Calculated properties

CuIrAg4 (I422); DFT-HSE06; volume 17.2 Å³/atom
GaIn2Lu2N5 (R-3m); DFT-HSE06; volume 12.2 Å³/atom
Au2BeBr4 (I-42m); PET-OMAD-S (machine-learned potential); volume 27.7 Å³/atom
GeSiO4 (Cmmm), at 3 GPa; rigid-ion Morse (force field); volume 8.8 Å³/atom
InAlPtBa (Cm); PET-OMat-S (machine-learned potential); volume 27.3 Å³/atom
MnFe3B2 (Fmm2); DFT-PBEsol; volume 8.6 Å³/atom
SnGe5Si2 (Amm2); DFT-HSE06; volume 23.6 Å³/atom
WBaF6 (Fm-3m); rSCAN; volume 23.6 Å³/atom
CdPb3Te4 (P4/mmm); PET-MAD-S 1.6 (machine-learned potential); volume 33.5 Å³/atom
Ga2MgSe2STe (P1); PET-OMat-S (machine-learned potential); volume 27.3 Å³/atom
InYOSe2 (P4/nmm); MACE-MPA-0 (machine-learned potential); volume 22.0 Å³/atom
Cu2ZnSnSe4 (I-42m), -1.6% uniaxial strain along [110]; DFT-r2SCAN; volume 23.0 Å³/atom; vs experiment: unstrained Cu2ZnSnSe4 (I-42m): volume 22.93 Å³/atom (diffraction)
Ga2Cu2Zr (I4/mmm); DFT-r2SCAN; volume 15.4 Å³/atom
1T-niobium ditelluride (P-3m1); rVV10; volume 27.9 Å³/atom; vs experiment: NbTe2 (C2/m): volume 26.20 Å³/atom (diffraction)
ordered Ga0.75Al0.25P0.5As0.5 (P3m1); OFR2; volume 21.3 Å³/atom
CeCuOSe (P4/nmm); DFT (LDA); volume 16.1 Å³/atom
PbTiO3 (lead titanate) (R3c); DFT-PBEsol; volume 12.3 Å³/atom; vs experiment: PbTiO3 (P4mm): volume 12.62 Å³/atom (298 K, diffraction)
ordered Ba2Sn0.5Si0.5S4 (Pm); DFT-r2SCAN; volume 28.8 Å³/atom
PbCdSeTe (P3m1); DFT-PBEsol; volume 35.8 Å³/atom
PtAu2 (C2/m); DFT-PBEsol; volume 16.3 Å³/atom
CdZnSi2SbP3 (P1); DFT-HSE06; volume 22.1 Å³/atom
Ag2PbS2 (P-3m1); DFT-r2SCAN; volume 22.3 Å³/atom
MgSr4S5 (I4/mmm); DFT-r2SCAN; volume 25.9 Å³/atom
B5P2AsBi2 (C2); DFT-PBEsol; volume 14.9 Å³/atom
AgPt4Sr (F-43m); MS-B86bl; volume 18.3 Å³/atom
K2RbFrOCl2 (I4mm); DFT-PBEsol; volume 31.9 Å³/atom
AuPd3 (I4/mmm); DFT-r2SCAN; volume 15.6 Å³/atom
B6As3PSb2 (P1); DFT-r2SCAN; volume 14.7 Å³/atom
As4Se3 (tetraarsenic triselenide) (R-3m), pressure: 3 GPa; sX-LDA; volume 20.1 Å³/atom
In2NiRh (Fm-3m); DFT-PBEsol; volume 15.7 Å³/atom
CuLa3N (P4/mmm); DFT (LDA); volume 22.6 Å³/atom
ZrTl2F6 (P-3m1), +2% biaxial strain parallel to (0001); vdW-DF2; volume 18.4 Å³/atom